First-principles data

Task: estimate the PBEsol+D3 result for CaMg5P4 (P-3m1) (+2.4% biaxial strain parallel to (0001)).
Answer: average volume per atom 20.7 A^3/atom

Q: What does rVV10 give for Ti3S3Se2Te (R3) (uniaxially strained by +2.4% along [0001])?
A: The D(E) averaged from about 0.2 eV below to about 0.2 eV above E_F is 0.366 states/eV per atom, the strain energy per atom is 1.490 meV atom⁻¹ and the uniaxial stress σ (positive in tension) is 0.823 GPa.

Task: estimate the DFT (PBEsol) result for TaNi5 (Cmmm) ((001) plane strained biaxially by -2.25%, remaining dimensions unchanged).
Answer: lowest optical-branch frequency at the BZ center (negative for an imaginary mode) 161.0 cm⁻¹

Q: What does DFT (r2SCAN) give for K2CaMg2Te4 (C2/m) (remark: without LO-TO splitting)?
A: The ω_max(Γ) is 300 cm⁻¹.

Task: estimate the rVV10 result for Bi4As2Se3 (P-3m1) (uniaxially strained by -1% along [1-100]) (remark: without LO-TO splitting).
Answer: ω_max(Γ) 165 cm⁻¹

Q: What does DFT (r2SCAN) give for Li6YLuP4 (C2/m)?
A: The lowest optical-branch frequency at the BZ center (negative for an imaginary mode) is 94.49 cm⁻¹.

Q: What does HISS give for CaMnF6 (R-3) (+0.5% biaxial strain parallel to (0001)) (remark: without LO-TO splitting)?
A: The ω_max(Γ) is 677 cm⁻¹.

Task: estimate the DD-RSH-CAM result for CuTlGeS4 (I-4) (on the lattice of CuInGeS4).
Answer: calculated E_gap 1.85 eV

Task: estimate the DFT (PBEsol) result for BaSrAsI (R3m) (+0.8% biaxial strain parallel to (11-20)).
Answer: average volume per atom 37.9 A^3/atom

Q: What does AM05 give for FeB (Cmcm)?
A: The average volume per atom is 7.7 A^3/atom.
In the lab, FeB (Pnma) shows a volume of 8.23 Å³/atom (300 K, diffraction).

Task: estimate the HSEsol result for MgCdSnS3 (P3m1) (keeping the MgPbSnS3 lattice).
Answer: calculated E_gap 1.37 eV

Task: estimate the GW (G₀W₀@HSE06) result for Ca2PF (Pmmn) (+2% biaxial strain in the (001) plane).
Answer: calculated direct band gap 2.763 eV

Q: What does SevenNet-0 (machine-learned potential) give for LiTa3O8 (Cm)?
A: The compression modulus is 109 GPa.

Q: What does DFT (PBEsol) give for HfTaCSb (P6_3mc) (keeping the HfZrCSb lattice)?
A: The room-temperature resistivity is 28.9 μΩ·cm.

Q: What does r2SCAN+SOC give for ScGaAl (Pmma)?
A: The D(E) averaged from about 0.2 eV below to about 0.2 eV above E_F is 0.364 states/eV per atom.

Q: What does vdW-DF3-opt2 give for Ti4NiZn (P4/mmm)?
A: The average volume per atom is 15.1 A^3/atom.

Task: estimate the DFT (PBEsol) result for Ga2Al3P3Sb2 (R3m) (remark: without LO-TO splitting).
Answer: ω_max(Γ) 429 cm⁻¹

Task: estimate the DFT (r2SCAN) result for ordered Hf0.5Zr0.5Ga (Amm2).
Answer: average volume per atom 18.8 A^3/atom

Task: estimate the PET-OMAD-S (machine-learned potential) result for Sc4AsSb2Bi (P2/m) (-3.6% biaxial strain in the (001) plane, other dimensions held).
Answer: strain energy per atom 32.35 meV atom⁻¹ and average in-plane stress (tensile positive) -6.521 GPa

Task: estimate the AM05 result for MnRe2FeB4 (Pm).
Answer: net magnetic moment μ 0.44 μ_B/atom

Task: estimate the hybrid DFT (HSE06) result for Pb3CdTeS3 (Pmmm) (remark: doubtful: the cell and its end members may not have kept one structure).
Answer: Pb3CdS4–Pb3CdTe4 mixing energy (Pmmm endmembers as reference) 66.95 meV atom⁻¹

Q: What does DFT (r2SCAN) give for CuPb2As3 (Cc) ((010) plane strained biaxially by +3%, remaining dimensions unchanged)?
A: The D(E) averaged from about 0.4 eV below to about 0.4 eV above E_F is 0.262 states/eV per atom, the strain energy per atom is 18.28 meV atom⁻¹ and the average in-plane stress (tensile positive) is 3.277 GPa.

Q: What does PET-MAD-S 1.6 (machine-learned potential) give for TiMoGe2Si2 (F222)?
A: The highest Γ-point phonon frequency of the simulation cell is 382.5 cm⁻¹.

Q: What does PET-MAD-S 1.6 (machine-learned potential) give for CaAgCuSi2 (I-4m2)?
A: The polycrystalline shear modulus in the Voigt-Reuss-Hill approximation is 46.06 GPa, the VRH Young's modulus is 116.9 GPa, the C11 is 139.8 GPa, the C12 is 39.02 GPa, the C13 is 64.11 GPa and the C33 is 151.0 GPa.

Q: What does PET-OMAD-S (machine-learned potential) give for Y3PdZn2 (P-3m1)?
A: The compression modulus is 73 GPa.

Q: What does rVV10 give for SbAsTeSe2 (Cm) (remark: without LO-TO splitting)?
A: The ω_max(Γ) is 212 cm⁻¹.

Q: What does PET-MAD-S 1.6 (machine-learned potential) give for In4GaSb5 (I-4)?
A: The lowest optical-branch frequency at the BZ center (negative for an imaginary mode) is 53.42 cm⁻¹.

Q: What does PET-OMAD-S (machine-learned potential) give for K2PbHfTe4 (P2/m) (at a pressure of 0.5 GPa) (remark: without LO-TO splitting)?
A: The ω_max(Γ) is 154 cm⁻¹.

Q: What does DFT (PBEsol) give for MoWGe2Si2 (C2/m)?
A: The compression modulus is 205 GPa.

Task: estimate the hybrid DFT (HSE06) result for K2PdF6 (P-3m1).
Answer: E_f -2.20 eV/atom
As measured, it has a formation enthalpy of -2040 kJ/mol, or -2.349 eV per atom (at 298 K, by solution calorimetry).

Task: estimate the DFT (PBEsol) result for Li4AgI5 (R3m).
Answer: calculated direct band gap 2.445 eV

Q: What does DFT (PBEsol) give for CdZnGeO4 (Imma)?
A: The electron band mass is 0.19 mₑ.